RuRh₄Ga₅ (P4/mmm), with the lattice vectors of RuRh₄Al₅; r2SCAN+rVV10; density of states within about 0.2 eV of the Fermi level: 0.259 states/eV per atom
Sr2Ru4Si3Ge (Amm2); r2SCAN-L; volume: 18.7 Å³ per atom
RuRh4Al5 (P4/mmm); MS0; density of states within about 0.2 eV of the Fermi level: 0.220 states/eV per atom
Ga3Al3P2Sb4 (P3m1), +1.5% uniaxial strain along [11-20]; LDA; volume: 25.5 Å³ per atom
BaPdO₃ (P6₃mc); DD-r2SCANH; theoretical band gap: 3.72 eV
Sb4GaNAs4 (I-4); HSE06; lowest optical phonon at the zone centre (negative if imaginary): 59.82 cm⁻¹
Mg₂La₂Cu₂Si₃Ge (C2); HISS; volume: 19.3 Å³ per atom
AgCd2GaSe4 (Pmn21), on the lattice of AgCd2GaS4; PBEsol; theoretical smallest direct gap: 0.845 eV [measured: unstrained AgCd2GaSe4 (Pmn21): band gap = 1.7 eV (293 K, optical absorption edge)]
rock-salt RbCl (Fm-3m); PBEsol; theoretical band gap: 4.89 eV [measured: band gap = 8.2 eV (NaCl type)]
BaY₂O₄ (Cmcm); HSE12s; lowest optical phonon at the zone centre (negative if imaginary): 59.11 cm⁻¹
ordered W₁.₅Mo₁.₅Ru (P4̄m2); PBEsol; bulk modulus: 299 GPa
Rb₃AlH₆ (Fm3̄m); r2SCAN (remark: doubtful); hole mass (harmonic mean over directions): 1.988 m_e
Cu₃Sn (I4/mmm); TM; density of states within about 0.2 eV of the Fermi level: 0.229 states/eV per atom; mean Fermi velocity: 9.878 10⁵ m/s
BeZnSn₂As₄ (I4̄2m); PBEsol; elastic constant C44: 48.30 GPa; Poisson's ratio (Hill average): 0.259; longitudinal speed of sound in a polycrystal: 4.591 km/s; transverse speed of sound in a polycrystal: 2.618 km/s; elastic Debye temperature: 302.8 K
Sr₂CuAl (R3m); HSE06; volume: 34.7 Å³ per atom
ScTi2Ga4 (I4/mmm); HSE06; theoretical band gap: 0.00 eV
PdNiTe4 (P2/m), +6.75% shear strain between [001] and [010]; rSCAN; density of states within about 0.2 eV of the Fermi level: 0.464 states/eV per atom
Ru₂Ni₂GeSi (P4mm); r2SCAN; density of states within about 0.2 eV of the Fermi level: 0.503 states/eV per atom; spin polarisation near the Fermi level: -40.18 %; largest spin moment on one atom: 1.165 μB
LaAuCu4 (F-43m); PBEsol; Drude plasma energy (mean over directions): 3.646 eV; resistivity times mean free path, ρλ (mean over directions): 18.13 10⁻¹⁶ Ω m²; Poisson's ratio (Hill average): 0.363; longitudinal speed of sound in a polycrystal: 4.032 km/s; transverse speed of sound in a polycrystal: 1.871 km/s; elastic Debye temperature: 252.2 K
CdPbTe₂ (R3̄m); PBEsol; shear modulus (Hill average): 19.94 GPa; Young's modulus (Hill average): 52.78 GPa; elastic constant C11: 75.07 GPa; elastic constant C12: 35.37 GPa; elastic constant C13: 39.87 GPa; elastic constant C33: 68.37 GPa
NdIrSi₃ (I4mm); PBEsol; density of states within about 0.2 eV of the Fermi level: 1.096 states/eV per atom; spin polarisation near the Fermi level: 74.40 %; largest spin moment on one atom: 3.167 μB
TaTiSi₂C₄ (P3m1); r2SCAN; energy of formation: -0.20 eV per atom
NbCo₅ (F4̄3m), at 6 GPa; optB86b-vdW; volume: 11.3 Å³ per atom
Sn₂Ge₃SeTe₄ (R3m); rVV10; volume: 30.2 Å³ per atom
BaRh2Si (R-3m); r2SCAN+rVV10; volume: 21.0 Å³ per atom
Ra4SO3 (C2/m); PET-MAD-S 1.6+D3(BJ) (machine-learned potential); bulk modulus: 46 GPa
Bi2Te2O7 (C2/m), -1% uniaxial strain along [100]; r2SCAN; lowest optical phonon at the zone centre (negative if imaginary): -64.28 cm⁻¹; mean electronic relative permittivity: 4.695; long-wavelength refractive index (mean over directions): 2.167
ordered Mg₀.₅Hg₀.₅Te (P3m1); PBEsol; theoretical band gap: 0.26 eV
Pb4SeS3 (Pm-3m); r2SCAN+SOC (remark: doubtful: it includes the strain energy of another functional's geometry); energy of mixing from PbSe and PbS in the Fm-3m structure: 10.06 meV/atom
K₂TeBr₄I₂ (I4/m); MACE-MPA-0 (machine-learned potential); volume: 40.9 Å³ per atom
Zn₂PCl₂ (C2/m), with the lattice vectors of Hg₂PCl₂; PBEsol; lowest optical phonon at the zone centre (negative if imaginary): -66.02 cm⁻¹; mean electronic relative permittivity: 5.818; long-wavelength refractive index (mean over directions): 2.412
NaAg₄Cl₅ (I4/mmm); PBEsol+D3(BJ); energy of formation: -0.83 eV per atom